* WS₂, freestanding sheet, in-plane strain: +1%, biaxial: PET-OMat-S+D3(BJ) (machine-learned potential) (remark: without LO-TO splitting) top zone-centre optical mode 428 cm⁻¹
* BCT-ZnO: PBE+D3(BJ) (remark: without LO-TO splitting) top zone-centre optical mode 564 cm⁻¹ [expt.: ZnO (P63mc): highest zone-centre phonon 551.7 cm⁻¹ (single crystal, 10 K, inelastic neutron scattering)]
* SbBN₂ in P3m1: PET-OMAD-S (machine-learned potential) (remark: without LO-TO splitting) top zone-centre optical mode 829 cm⁻¹
* cubic K₂SnCl₆, (001) in-plane biaxial strain of +1.5%: PET-MAD-S 1.6 (machine-learned potential) (remark: without LO-TO splitting) top zone-centre optical mode 314 cm⁻¹ [expt.: unstrained K2SnCl6 (Fm-3m): highest zone-centre phonon 322 cm⁻¹ (powder, Raman spectroscopy)]
* NbAlN2 in P-3m1, +2.4% biaxial strain in the (0001) plane: r²SCAN (remark: without LO-TO splitting) top zone-centre optical mode 684 cm⁻¹
* rock salt VC in Fm3̄m: GGA-PBE (remark: without LO-TO splitting) top zone-centre optical mode 544 cm⁻¹
* NiAgCu2 in Pmm2: PET-OMat-S (machine-learned potential) (remark: without LO-TO splitting) top zone-centre optical mode 238 cm⁻¹
* In₂GaN₂As in Imm2: MACE-MPA-0 (machine-learned potential) (remark: without LO-TO splitting) top zone-centre optical mode 508 cm⁻¹
* MoRu in P6̄m2: rev-vdW-DF2 (remark: without LO-TO splitting) top zone-centre optical mode 165 cm⁻¹
* InGa₂AlO₆ in R3: GGA-PBEsol (remark: without LO-TO splitting) top zone-centre optical mode 662 cm⁻¹
* In₃GaP₄ in P4̄3m, -1.2% strain applied along the [110] axis: PET-OMat-S (machine-learned potential) (remark: without LO-TO splitting) top zone-centre optical mode 320 cm⁻¹
* AuSn₂ in Fm3̄m: PET-OMat-S (machine-learned potential) (remark: without LO-TO splitting) top zone-centre optical mode 94 cm⁻¹
* Sb2Te3, sheet, -2% biaxial strain in its plane: GGA-PBE (remark: without LO-TO splitting) top zone-centre optical mode 177 cm⁻¹
* NbMo in Pm3̄m: GGA-PBE (remark: without LO-TO splitting) top zone-centre optical mode 249 cm⁻¹
* Mg2CaCl6 in C2/m: PBE+D3(BJ) (remark: without LO-TO splitting) top zone-centre optical mode 346 cm⁻¹
* Sn₂Cd₂Se₃Te in P4/mmm: PET-OMAD-S (machine-learned potential) (remark: without LO-TO splitting) top zone-centre optical mode 143 cm⁻¹